DFT (PBE) predicts that a 2D sheet of ZrSnSe4 (remark: doubtful) has a vacuum work function of 5.78 eV.
DFT (PBE) predicts that the (0001) surface of β-Ge3N4 [P63/m] (6.2 Å film) has an IP of 6.07 eV.
DFT (PBE) gives PdAsP [Cc, monoclinic] an orientationally averaged effective hole mass (harmonic average) of 0.579 m₀.
r²SCAN+D3(BJ) predicts that the (001) surface of RbBiO2 [C2/c] (5.0 Å film) has an IP of 4.51 eV.
DFT (PBE) predicts that Ca2ZrTiO6 [C2/m, monoclinic] has an avg. distance from Ti to its 6 NNs of 1.981 angstrom and an avg. distance from Zr to its 6 NNs of 2.097 angstrom.
r2SCAN meta-GGA predicts that spinel MgIn2O4 has an a-axis lattice constant of 8.952 angstrom. Experimentally, MgIn2O4 (Fd-3m) has a = 8.81 Å (spinel, inverse spinel).
GLLB-SC gives a sheet of δ-GaSe [P63mc] (1 layer) a calculated direct band gap of 3.417 eV. Experiment gives GaSe (P63mc) a band gap of 3.5 eV (film, 1 layer, 77 K, scanning tunnelling spectroscopy).
PET-OMat-S (machine-learned potential) gives the PtCoGeSi(110) surface [P4mm, tetragonal] (4.6 Å film) a surface energy γ of 0.70 J m⁻².